Within WC, Cu2AgGe in #216 (pressure: 6 GPa) is found to have a density of states within about 0.2 eV of the Fermi level of 0.221 states/eV per atom and a mean Fermi velocity of 10.42 10⁵ m/s. Within Stillinger-Weber (force field), Cd2Hg6S5Se3 in P3m1 is found to have a shear modulus (Hill average) of 25.22 GPa, a Young's modulus (Hill average) of 66.54 GPa, an elastic constant C11 of 97.07 GPa, an elastic constant C12 of 45.28 GPa, an elastic constant C13 of 41.33 GPa and an elastic constant C33 of 101.6 GPa. Within DFT-PBE, Zr2As3PS12 in Pm (+1.5% shear strain between [001] and [010]) is found to have a mean electron mass of 0.84 electron masses. CuK5Sb2 in #166 (-1.2% equibiaxial strain in (0001)) was studied in DFT-PBEsol (remark: doubtful), where its mean electronic relative permittivity equals 6.682 and its long-wavelength refractive index (mean over directions) equals 2.585. Within PET-OMAD-S (machine-learned potential), half-Heusler MgCuBi in F-43m (+2.25% biaxial strain in the (110) plane) (remark: without LO-TO splitting) is found to have a top optical phonon of 189 cm⁻¹. TiHfPb2O6 in #99 (+1% equibiaxial strain in (001)) was studied in DFT-PBEsol, where its hole mass (harmonic mean over directions) equals 0.532 m_e, its energy relative to the unstrained cell equals 1.982 meV/atom and its mean in-plane stress, positive in tension equals 2.512 GPa. Within DFT-PBEsol, Sr3ZrTiRuO9 in P3m1 is found to have a largest spin moment on one atom of 1.027 μB. K2S in P63/mmc was studied in DFT-PBEsol (remark: doubtful), where its lattice constant c equals 7.003 Å. Ga3Sb2P5 in #160 was studied in PET-OMAD-S (machine-learned potential), where its bulk modulus equals 66 GPa. RhIn3 in P42/mnm was studied in DFT (LDA), where its density of states within about 0.4 eV of the Fermi level equals 0.303 states/eV per atom. Cu16Fe7Lu6 in #225 was studied in DFT-PBE, where its largest spin moment on one atom equals 2.730 μB. TiWO4 in #65 was studied in CHGNet 0.3.0 (machine-learned potential) (remark: doubtful: it relaxed to a cell whose proportions differ from the given one's by over 8%; without LO-TO splitting), where its top optical phonon equals 514 cm⁻¹. Within LAK, Sn2PbBaS6 in #123 (remark: doubtful) is found to have a density of states within about 0.2 eV of the Fermi level of 0.273 states/eV per atom. Within rev-vdW-DF2, MgSn2O3 in #129 is found to have a volume of 17.6 Å³ per atom. Experimentally, NiSi2 (Fm-3m) has a volume of 13.17 Å³/atom (diffraction). Within DFT-PBE, fluorite-type nickel disilicide is found to have a volume of 13.5 Å³ per atom. SnSiO4 in Cmmm (-2% biaxial strain in the (001) plane) was studied in DFT (LDA), where its energy relative to the unstrained cell equals 11.46 meV/atom and its mean in-plane stress, positive in tension equals -9.730 GPa. Ga2Ca5As6 in #55 was studied in PBE0, where its calculated smallest direct gap equals 1.477 eV. ordered Cd0.2Zn0.8O in #119 (with the lattice vectors of MgZn4O5) was studied in DFT-r2SCAN, where its mean distance to the nearest neighbour equals 1.956 Å and its mean distance from the Cd site to its 4 nearest neighbours equals 2.146 Å. AsSb3Se3Te3 in Cm (at 2 GPa) was studied in PBE+D3(BJ), where its volume equals 26.7 Å³ per atom. Within PET-MAD-S 1.6+D3(BJ) (machine-learned potential), ordered Ga0.5Al0.5Sb in #160 is found to have a lowest optical phonon at the zone centre (negative if imaginary) of 43.87 cm⁻¹. Ni3PdGe2Si2 in #6 (-1.5% equibiaxial strain in (001)) was studied in PW91, where its density of states within about 0.2 eV of the Fermi level equals 0.294 states/eV per atom. Within revPBE, In3GaN4 in P63mc (+2% biaxial strain in the (10-10) plane) (remark: doubtful: so small a gap may close between the k-points) is found to have a calculated band gap of 0.07 eV. Experiment gives MoSSe (P3m1) a band gap of 1.96 eV (film, 1 layer, 13 K, scanning tunnelling spectroscopy). MoSSe in #164 was studied in DFT (LDA), where its calculated band gap equals 0.50 eV. Within DFT-PBE, Ti3Ir3GeSi2 in P-6 is found to have an energy of formation of -0.89 eV per atom.